We ran optB88-vdW on FeSi-type rhenium monosilicide and found that its volume is 14 Å³/atom. Experimentally, it has a volume of 13.61 Å³/atom (diffraction).
We ran RPBE on thenardite-type cadmium orthosilicate and found that its elastic constant C33 is 225 GPa, its elastic constant C44 is 22.4 GPa and its elastic constant C66 is 29.4 GPa.
We ran G0W0@r²SCAN, plus r²SCAN's shift by spin-orbit coupling on Cs2TeI6 [Fm-3m] (on the r2SCAN+rVV10 structure) and found that its calculated band gap is 2.0 eV. When Cs2TeI6 (Fm-3m) is measured, the optical gap is 1.52 eV (optical).
When rocksalt barium sulfide is calculated with PBE0, the formation energy is -2.3 eV/atom. Experiment gives BaS (Fm-3m) a formation enthalpy of -442 kJ/mol, or -2.29 eV/atom (cubic).
We ran r²SCAN0 on Na2ZnGe2Se6 [I4/mcm] (on the r2SCAN+rVV10 structure) and found that its calculated least direct gap is 3.28 eV.
When tetragonal manganese germanium diphosphide [I-42d, no. 122] is calculated with optB86b-vdW (remark: in its own antiferromagnetic order), the net magnetic moment is 0.0 μB/atom.
When mullite-type Bi2Ga4O9 is calculated with optB88-vdW, the isotropic shear modulus is 51.0 GPa, the isotropic Young's modulus is 129 GPa, the isotropic Poisson's ratio is 0.267, the elastic constant C11 is 123 GPa, the elastic constant C12 is 70.0 GPa and the elastic constant C13 is 54.8 GPa.
When LuCo3 [R-3m] (on the r2SCAN structure) is calculated with RPA, the cohesive energy is 4.34 eV per atom.
When half-Heusler MnNiSb [F-43m] is calculated with LDA, the net magnetic moment is 1.3 μB/atom. Experimentally, it has a saturation moment per atom of 1.4 μB (ground state).
We ran SCAN on BaV6O11 [P63/mmc] and found that its lattice constant a is 5.795 Å and its lattice constant c is 13.227 Å.
We ran mTASK on δ-NaAsSe2 (on the r2SCAN+rVV10 structure) and found that its calculated band gap is 1.8 eV. In experiments on NaAsSe2 (Pc), the optical gap is 1.87 eV (roughly, from a Tauc plot that assumes a direct gap, at room temperature, by diffuse reflectance, on a powder).
We ran r2SCAN on monoclinic calcium metavanadate [C2/m, no. 12] and found that its volume is 14 Å³/atom.